Calculated properties

formula	space group	case	method	result	experimental value
SrPo	Fm-3m	-	r2SCAN	atomic volume 40 Å³/atom	volume 39.23 Å³/atom (diffraction)
ordered Ba₀.₂₅Sr₀.₇₅O	Pm3̄m	carbon-for-oxygen substitution	the study of a defect (r2SCAN, against HSE06's band edges)	defect formation energy for a midgap Fermi level, minimized over the allowed atomic chemical potentials 3.26 eV	-